Calculated properties

* Al₂Ga₂N₃P [Cm], +3.6% strain along the [010] axis, no transverse cell relaxation: PBE calculated bandgap energy 0.00 eV
* In3Ga2P3As2 [Imm2], +0.75% biaxial strain in the (010) plane: HSE06 calculated bandgap energy 1.27 eV
* Pt₂WTe₆, two-dimensional crystal: RPBE calculated bandgap energy 0.00 eV
* GeBi₂S₂Te₂, two-dimensional crystal, +1.6% in-plane uniaxial strain perpendicular to the shortest lattice vector: PBE calculated bandgap energy 0.74 eV
* Mo₃WO₁₂ [Pm], +2.4% equibiaxial strain in (001), other strain components zero: PBEsol calculated bandgap energy 1.61 eV
* Mg2SiO4 [P-3m1]: LDA calculated bandgap energy 4.52 eV [measured: Mg2SiO4 (Pnma): optical gap 8.4 eV (optical absorption and reflectivity)]
* α-NaH₂N [Fddd], +1.5% axial strain in the [001] direction: HSE06@PBE calculated bandgap energy 3.29 eV
* Ba₂CsPI₂ [P-6m2], [0001]–[11-20] shear strain: +2.25%: optB86b-vdW calculated bandgap energy 1.06 eV
* NbP [I4₁md], (001) biaxial strain, ε = +2%: WC calculated bandgap energy 0.00 eV [measured: unstrained NbP (non-centrosymmetric tetragonal, I41md): band gap 0 eV (metallic, no gap)]
* Mg2InVO6 [Cc]: SCAN calculated bandgap energy 2.39 eV
* Si3Ge5 [P-43m]: HSE06 calculated bandgap energy 0.91 eV
* SnTiHf₂S₈, two-dimensional crystal: WC calculated bandgap energy 0.50 eV